Computed values

## zinc-blende AlAs
PBE+D3 results
long-wavelength transverse optical (TO) phonon frequency: 359 cm-1
measured: zone-centre TO phonon = 361 cm⁻¹

## skutterudite IrSb3
HSE06+D3 results
Debye temperature θD: 323 K
measured: Debye temperature = 303 K (skutterudite)

## half-Heusler GdPdBi
HSE06+D3 results
G (polycrystalline average): 49.5 GPa
isotropic modulus of elasticity E: 127 GPa
ν (polycrystalline): 0.285
elastic stiffness constant C11: 164 GPa
elastic stiffness constant C12: 65.9 GPa
elastic stiffness constant C13: 65.9 GPa
measured: Young's modulus = 102 GPa (half-Heusler, polycrystal, PEM)

## B1 RbCl
revPBE+D3 results
elastic stiffness constant C33: 34.8 GPa
elastic stiffness constant C44: 4.1 GPa
elastic stiffness constant C66: 4.1 GPa
measured: C44 = 4.7 GPa (rock salt, single crystal)

## cubic CdIn2S4
r²SCANh results
computed smallest valence-to-conduction band separation at the same k-point: 2.52 eV
measured: smallest direct gap = 2.47 eV (300 K, photovoltaic effect)

## defect chalcopyrite ZnGa2Se4 (space group No. 82), geometry: r2SCAN
G0W0 from r²SCAN results
computed bandgap energy: 2.9 eV
measured: band gap = 2.2 eV (defect chalcopyrite, 298 K, approximate)

## wurtzite ZnS (space group P63mc)
LDA results
computed bandgap energy: 2.2 eV
measured: band gap = 3.91 eV (2H, 2 K, gap at Gamma)

## BaZnF4 (space group No. 36)
HSEsol results
cell volume per atom: 15 Å3/atom
measured: volume = 14.79 Å³/atom (10 K, diffraction)

## CdI2-type MgI2 (space group No. 164)
r2SCAN results
cell volume per atom: 36 Å3/atom
measured: volume = 34.18 Å³/atom (150 K, diffraction)

## tetragonal SrC2 (space group I4/mmm)
PBEsol results
cell volume per atom: 18 Å3/atom
measured: volume = 19.09 Å³/atom (diffraction)

## shandite-type Co3Sn2S2
r²SCAN+D3 results
cell volume per atom: 15 Å3/atom
measured: volume = 15.54 Å³/atom (diffraction)

## monoclinic GaTe
HSE06+D3 results
remark: without LO-TO splitting
highest-frequency Γ mode without LO–TO splitting: 294 cm-1
measured: highest zone-centre phonon = 284 cm⁻¹ (Raman scattering)

## Sc5Ge3 (space group No. 193)
PBEsol results
lattice parameter along the a axis: 7.876 Å
measured: a = 7.94, c = 5.88 Å (hexagonal)

## TbB4 (space group No. 127)
vdW-DF-cx results
incompressibility: 184 GPa
measured: bulk modulus = 176.1 GPa (powder, 295 K, diamond-cell XRD to 10 GPa)

## K2EuSiSe5 (space group No. 14)
revPBE+D3 results
cell volume per atom: 27 Å3/atom
measured: volume = 28.44 Å³/atom (171 K, diffraction)

## NaYbP2S6 (space group No. 2)
r²SCAN+D4 results
Yb spin moment: 0.68 Bohr magnetons

## BN (space group F-43m)
BEEF-vdW results
elastic stiffness constant C33: 780 GPa
elastic stiffness constant C44: 442 GPa
elastic stiffness constant C66: 442 GPa
measured: C44 = 480 GPa

## tetragonal AgGaS2
LDA results
clamped-ion dielectric permittivity ε(∞): 7.81
measured: electronic permittivity = 5.7 (chalcopyrite)

## MnSiO3 clinopyroxene
r²SCAN0 results
formation energy: -2.8 eV/atom
measured: MnSiO3 (P-1): formation enthalpy = -302 kcal/mol, or -2.62 eV/atom (298 K)

## LaFe4Sb12 (space group No. 204)
BLYP results
lattice parameter along the a axis: 9.410 Å
measured: a = 9.139 Å (filled skutterudite)

## FeSi-type PdGa
LAK results
longitudinal elastic wave velocity: 4.36 km s⁻¹
shear-wave speed: 2.19 km s⁻¹
Debye temperature θD: 293 K

## CsIO3 (space group R3m)
B3LYP results
computed smallest valence-to-conduction band separation at the same k-point: 4.98 eV
measured: band gap = 4.2 eV (powder)

## Li3NiCoMnO6 (space group No. 5)
HSE06+D3 results
computed bandgap energy: 3.5 eV

## defect stannite HgIn2Te4
BLYP results
G (polycrystalline average): 10.4 GPa
isotropic modulus of elasticity E: 26.0 GPa
ν (polycrystalline): 0.247
elastic stiffness constant C11: 27.3 GPa
elastic stiffness constant C12: 15.7 GPa
elastic stiffness constant C13: 11.1 GPa
measured: C11 = 43.1 GPa (defect stannite, single crystal, ultrasonic pulse superposition), C12 = 25.4 GPa (defect stannite, single crystal, 77 K, ultrasonic), C13 = 21.8 GPa (defect stannite, single crystal, ultrasonic pulse superposition)